Calculated properties

We ran DFT (PBEsol) on 36H-silicon carbide (P3m1, no. 156) and found that its lattice constant a is 3.079 Å, its lattice constant c is 90.64 Å, its density is 3.221 g/cm³, its mean distance to the nearest neighbour is 1.885 Å, its shortest distance from Si to its first shell of neighbours is 1.884 Å and its longest distance from Si to its first shell of neighbours is 1.894 Å. Measurements on it find a = 3.078, c = 90.65 Å (diffraction). Measurements on SiC (phase not stated) find a density of 3.17 g/cm³ (293 K).